Simulation summary

Ag3MgSr2 (Cm) by DFT (r2SCAN) => V/N 26.7 Å³ per atom
Hf2PdSb3 (P-4m2) by DFT (r2SCAN) => V/N 22.1 Å³ per atom
Fr3IO (P63/mmc) by r2SCAN+rVV10 => V/N 41.3 Å³ per atom
α-O7P2Zn2 by DFT (r2SCAN) => V/N 11.1 Å³ per atom; vs experiment: volume 11.02 Å³/atom (350 K, diffraction)
Zr3AuN (Cmcm) by DFT (r2SCAN) => V/N 17.6 Å³ per atom
O56P16Ta7 (P-1) by DFT (r2SCAN) => V/N 13.9 Å³ per atom
IrNb14Ru (Cmmm) by DFT (r2SCAN) => V/N 17.4 Å³ per atom
Ge4Ni4Sr3 (Immm) by DFT (r2SCAN) => V/N 19.8 Å³ per atom
CdIn2IrRb (P4/mmm) by DFT (r2SCAN) => V/N 28.7 Å³ per atom
Br7TiTl3 (Cm) by r2SCAN+rVV10 => V/N 33.8 Å³ per atom
C23H27N3O3S (P1) by r2SCAN+rVV10 => V/N 8.9 Å³ per atom
C2FeN2S2 (C2/m) by r2SCAN+rVV10 => V/N 16.4 Å³ per atom; vs experiment: volume 16.92 Å³/atom (10 K, diffraction)
KNi2Se3 (R-3m) by DFT (r2SCAN) => V/N 22.9 Å³ per atom
GePt7 (Fm-3m) by DFT (r2SCAN) => V/N 15.3 Å³ per atom
Li2Mn3NiO8 (P4332) by r2SCAN+U => V/N 9.7 Å³ per atom
Pd5Al6 (Immm) by DFT (r2SCAN) => V/N 14.9 Å³ per atom
AgSe3Sn2 (Immm) by DFT (r2SCAN) => V/N 24.4 Å³ per atom
AuTi5Zn4 (Pmmm) by DFT (r2SCAN) => V/N 15.7 Å³ per atom
CuIrSnZr (F-43m) by DFT (r2SCAN) => V/N 16.9 Å³ per atom
BiInIrO6 (P-31c) by DFT (r2SCAN) => V/N 13.4 Å³ per atom
CaCm2Te4 (P2/m) by r2SCAN+rVV10 => V/N 35.3 Å³ per atom
HfZrAl6 (I4mm) by DFT (r2SCAN) => V/N 17.1 Å³ per atom
BaBiKO4 (I4mm) by DFT (r2SCAN) => V/N 17.2 Å³ per atom
Mg3Sb (Pm-3m) by DFT (r2SCAN) => V/N 22.4 Å³ per atom
C2H7O2N3 (P-1) by r2SCAN+rVV10 => V/N 7.6 Å³ per atom; vs experiment: volume 7.98 Å³/atom (293 K, diffraction)
Cl2F4MoTl2 (C2/m) by r2SCAN+U => V/N 21.0 Å³ per atom
Pt4RhV5 (P4/mmm) by DFT (r2SCAN) => V/N 14.1 Å³ per atom
GaLiPd (P-3m1) by DFT (r2SCAN) => V/N 14.0 Å³ per atom
Br6KTl2Y (R3) by r2SCAN+rVV10 => V/N 36.3 Å³ per atom
Au8CuIn2 (Immm) by DFT (r2SCAN) => V/N 18.5 Å³ per atom
Rh3Se4 (P-1) by DFT (r2SCAN) => V/N 18.5 Å³ per atom
Sc5Zr (Cm) by DFT (r2SCAN) => V/N 24.6 Å³ per atom